Simulation summary

At the r2SCAN level, CuCaN (P4₂/mmc) shows a highest phonon frequency of 804 cm-1, a highest longitudinal phonon frequency at gamma of 784 cm-1, a mean phonon frequency of 273 cm-1, a Debye temperature of the mean phonon frequency of 523 K, a widest phonon gap of 324 cm-1 and a zero point energy of 50.7 meV/atom. According to r2SCAN, K₄P₂O₆·4H₂O (Cc) has a highest phonon frequency of 3436 cm-1, a highest longitudinal phonon frequency at gamma of 3436 cm-1, a mean phonon frequency of 807 cm-1, a Debye temperature of the mean phonon frequency of 1548 K, a widest phonon gap of 1358 cm-1 and a zero point energy of 150.0 meV/atom. According to r2SCAN, ordered ZnSe₀.₈S₀.₂ (P3m1) has a highest phonon frequency of 330 cm-1, a mean phonon frequency of 164 cm-1, a Debye temperature of the mean phonon frequency of 315 K, a widest phonon gap of 6 cm-1, a zero point energy of 30.5 meV/atom and an isochoric specific heat at 298 K of 0.348 J/(g K). At the r2SCAN level, clinopyroxene ZnSiO₃ shows a highest phonon frequency of 1125 cm-1, a highest longitudinal phonon frequency at gamma of 1125 cm-1, a mean phonon frequency of 461 cm-1, a Debye temperature of the mean phonon frequency of 885 K, a widest phonon gap of 50 cm-1 and a zero point energy of 85.7 meV/atom. According to r²SCAN+rVV10, AcCl₃ (P6₃/m) has a highest phonon frequency of 247 cm-1, a mean phonon frequency of 148 cm-1, a Debye temperature of the mean phonon frequency of 285 K, a widest phonon gap of 19 cm-1, a zero point energy of 27.6 meV/atom and an isochoric specific heat at 298 K of 0.285 J/(g K). At the r2SCAN level, TiLu₂O₅ (Pnma) shows a highest phonon frequency of 889 cm-1, a highest longitudinal phonon frequency at gamma of 889 cm-1, a mean phonon frequency of 353 cm-1, a Debye temperature of the mean phonon frequency of 677 K, a widest phonon gap of 40 cm-1 and a zero point energy of 65.6 meV/atom. In experiments on InTe (I4/mcm), the Debye temperature is 169 K (single crystal, calorimetric, T^3 term of the specific heat). According to r²SCAN+rVV10, InTe (R-3m) has a highest phonon frequency of 207 cm-1, a mean phonon frequency of 106 cm-1, a Debye temperature of the mean phonon frequency of 204 K, a widest phonon gap of 36 cm-1, a zero point energy of 19.8 meV/atom and an isochoric specific heat at 298 K of 0.200 J/(g K). At the r²SCAN+U level, BaMn2(P2O7)2 (P-1) shows a highest phonon frequency of 1299 cm-1, a highest longitudinal phonon frequency at gamma of 1295 cm-1, a mean phonon frequency of 498 cm-1, a Debye temperature of the mean phonon frequency of 955 K, a widest phonon gap of 117 cm-1 and a zero point energy of 92.6 meV/atom.